Computed values

At the rSCAN level, rock-salt indium(III) phosphide (at 1 GPa) shows a mean atomic volume of 20 Å^3/atom. As measured, InP (F-43m) at ambient pressure has a volume of 25.03 Å³/atom (diffraction). At the mBEEF level, Sc2CrNi9 (P4/mmm) (remark: doubtful: it includes the strain energy of another functional's geometry) shows a formation energy per atom of -0.2 eV per atom. According to DSH, C2H8FN4O4P (Cc) (at 3 GPa) has a calculated Eg (direct) of 9.057 eV. According to RS-DDH, CaSnCl4 (C2/m) (+2.4% biaxial strain in the (100) plane) has a calculated Eg (direct) of 4.769 eV.